According to r²SCAN+D3(BJ)-ATM, BaSnS2 (P2_1/c, No. 14) has a volume of 29.0 Å³/atom. Measurements on BaSnS2 (P21/c) find a volume of 28.57 Å³/atom (diffraction).

According to r2SCAN, Nb4TaVC2N4 (Cm, No. 8) (+2% uniaxial strain along [100]) has a longest distance from Ta to its first shell of neighbours of 2.221 Å and a mean transverse strain of -0.474 %.

According to MS2, rock-salt scandium mononitride (Fm-3m, No. 225) has a bulk modulus of 220 GPa. As measured, it has a bulk modulus of 221 GPa (powder, synchrotron XRD in a diamond anvil cell to 53.9 GPa).

According to PBEsol, Mn3RhN (Pm-3m) (at 12 GPa) has a density of states within about 0.2 eV of the Fermi level of 1.164 states/eV per atom.

According to PBE+U, Rb3Mg2NiF9 (P63/mmc) has a net magnetic moment of 0.13 μB/atom.

At the LDA level, ordered AlP0.5As0.5 (R3m, No. 160) shows a hole mass (harmonic mean over directions) of 0.282 m_e, a shear modulus (Hill average) of 45.91 GPa, a Young's modulus (Hill average) of 115.9 GPa, an elastic constant C11 of 151.3 GPa and an elastic constant C12 of 50.85 GPa.

At the PBE level, FeCo2Pd (P4mm, No. 99) (+2.4% biaxial strain in the (110) plane) shows a net magnetic moment of 1.62 μB/atom.

At the CHGNet 0.3.0 (machine-learned potential) level, NaYAsBr (P4/mmm, No. 123) (remark: without LO-TO splitting) shows a highest zone-center phonon frequency of 133 cm-1.

According to r2SCAN, Ti2AgCu (P4mm, No. 99) (+2.25% shear strain between [001] and [100]) has a density of states within about 0.2 eV of the Fermi level of 0.546 states/eV per atom and a mean Fermi velocity of 3.809 10⁵ m/s.

At the PBE level, MnCoNi6 (Pmm2, No. 25) (+3% uniaxial strain along [001]) shows a density of states within about 0.2 eV of the Fermi level of 1.158 states/eV per atom, a spin polarisation near the Fermi level of -63.94 %, a largest spin moment on one atom of 3.267 μB, an energy relative to the unstrained cell of 6.679 meV/atom and a uniaxial stress, positive in tension of 6.400 GPa.

At the mBJ level, ordered CaTe0.75Se0.25 (Pm-3m, No. 221) shows a mean electron effective mass of 0.40 m_e.

At the PBE level, ordered Zr0.25Ti0.75Si (Pmm2, No. 25) shows a lattice constant a of 3.684 Å, a lattice constant b of 7.496 Å, a lattice constant c of 4.573 Å, a density of 4.565 g/cm³ and a mean distance to the nearest neighbour of 2.622 Å.